Calculated properties

Task: estimate the revPBE+D3(BJ) result for the (11-20) surface plane of trigonal Li2SnN2 (space group P-3m1) (d_slab = 4.9 Å).
Answer: calculated min. direct gap 0.510 eV

Q: What does HSE06@PBE give for the (100) surface plane of orthorhombic MgZnO2 (space group Pmn21) (d_slab = 4.9 Å)?
A: The calculated min. direct gap is 4.019 eV.
Experimentally, MgZnO2 (alloy, P63mc) has a band gap of 4.5 eV (film).